According to PET-OMAD-S+D3(BJ) (machine-learned potential), Al4Se3S [P3m1] has a Hill shear modulus of 22.91 GPa, a VRH Young's modulus of 57.36 GPa, a c11 of 96.99 GPa, a c12 of 30.73 GPa, a c13 of 15.08 GPa and a c33 of 52.21 GPa.
According to PET-OMat-S (machine-learned potential), TaTiW5Mo [R3m] has a Hill shear modulus of 83.97 GPa, a VRH Young's modulus of 226.5 GPa, a c11 of 357.0 GPa, a c12 of 191.3 GPa, a c13 of 198.6 GPa and a c33 of 351.6 GPa.
According to DFT (PBEsol), Cd2SeTe [R3m] has a Hill shear modulus of 14.54 GPa, a VRH Young's modulus of 39.45 GPa and an E − E(P4̄m2) of 3.80 meV/atom.
At the MACE-MPA-0 (machine-learned potential) level, NaLiLa2Sn4O12 [Pm] shows a Hill shear modulus of 72.50 GPa, a VRH Young's modulus of 183.2 GPa, a Voigt-Reuss-Hill Poisson ratio ν_VRH of 0.263, a speed of sound (longitudinal, polycrystalline) of 6.053 km/s, a polycrystalline transverse sound velocity of 3.431 km/s and a Debye temperature (elastic) of 481.4 K.
At the MACE-MPA-0 (machine-learned potential) level, AlAuIn₂Sb₄ [P4̄m2, tetragonal] shows a Hill shear modulus of 13.71 GPa, a VRH Young's modulus of 37.31 GPa, a c11 of 71.59 GPa, a c12 of 24.54 GPa, a c13 of 39.36 GPa and a c33 of 53.28 GPa.
At the MACE-MPA-0+D3(BJ) (machine-learned potential) level, BaHfO₆SrTi [Pmmm, orthorhombic] shows a Hill shear modulus of 102.3 GPa and a VRH Young's modulus of 256.2 GPa.
According to DFT (PBE), As₃In₄Sb [P4̄3m, cubic] (remark: doubtful) has a Hill shear modulus of 17.31 GPa, a VRH Young's modulus of 46.15 GPa, a c11 of 62.76 GPa, a c12 of 37.72 GPa, a c44 of 21.51 GPa and a Voigt-Reuss-Hill Poisson ratio ν_VRH of 0.333.
According to PET-OMAD-S (machine-learned potential), Cs2CuSbBr6 [P4/mmm] has a Hill shear modulus of 11.68 GPa, a VRH Young's modulus of 30.56 GPa, a c11 of 50.77 GPa, a c12 of 14.04 GPa, a c13 of 17.12 GPa and a c33 of 41.20 GPa.
According to PET-OMat-S (machine-learned potential), CoMo₃ [P4/mmm, tetragonal] has a Hill shear modulus of 72.62 GPa, a VRH Young's modulus of 197.1 GPa, a c11 of 348.2 GPa, a c12 of 139.3 GPa, a c13 of 200.3 GPa and a c33 of 292.6 GPa.
At the PET-OMat-S (machine-learned potential) level, BaCs₂I₆Sn [P4/m, tetragonal] shows a Hill shear modulus of 4.70 GPa, a VRH Young's modulus of 12.54 GPa, a c11 of 16.06 GPa, a c12 of 11.32 GPa, a c13 of 7.05 GPa and a c33 of 32.27 GPa.
According to EAM (force field), AgCuAl2 [R3m] has a Hill shear modulus of 35.30 GPa, a VRH Young's modulus of 95.65 GPa, a c11 of 166.3 GPa, a c12 of 88.57 GPa, a c13 of 78.46 GPa and a c33 of 165.6 GPa.
Experimentally, C2HfTa (alloy, Fm-3m) has a Young's modulus of 523.8 GPa. At the PET-MAD-S 1.6 (machine-learned potential) level, C₂HfTa [P4/mmm, tetragonal] shows a Hill shear modulus of 158.6 GPa, a VRH Young's modulus of 390.2 GPa, a c11 of 442.0 GPa, a c12 of 205.2 GPa, a c13 of 75.98 GPa and a c33 of 570.4 GPa.
According to MACE-MPA-0 (machine-learned potential), AlCo₄Fe₂In [R3̄m, rhombohedral] has a Hill shear modulus of 81.44 GPa, a VRH Young's modulus of 213.8 GPa, a c11 of 337.2 GPa, a c12 of 133.8 GPa, a c13 of 111.2 GPa and a c33 of 325.6 GPa.
At the SevenNet-0+D3(BJ) (machine-learned potential) level, BiNaO₆Sn₂ [P4/mmm, tetragonal] shows a Hill shear modulus of 76.51 GPa, a VRH Young's modulus of 197.3 GPa, a c11 of 282.1 GPa, a c12 of 73.77 GPa, a c13 of 96.70 GPa and a c33 of 311.4 GPa.
According to SevenNet-0 (machine-learned potential), AgCuInIr [Pmmm, orthorhombic] has a Hill shear modulus of 29.35 GPa, a VRH Young's modulus of 82.06 GPa, a Voigt-Reuss-Hill Poisson ratio ν_VRH of 0.398, a speed of sound (longitudinal, polycrystalline) of 3.764 km/s, a polycrystalline transverse sound velocity of 1.549 km/s and a Debye temperature (elastic) of 206.1 K.
At the PET-MAD-S 1.6 (machine-learned potential) level, Ga₂LiNaTe₄ [P4̄2c, tetragonal] shows a Hill shear modulus of 10.12 GPa, a VRH Young's modulus of 27.15 GPa, a Γ-point frequency of the computational cell's topmost phonon branch of 306.7 cm^-1, an energy relative to the I4̄ ordering of 16.92 meV/atom, a Voigt-Reuss-Hill Poisson ratio ν_VRH of 0.342 and a speed of sound (longitudinal, polycrystalline) of 3.087 km/s.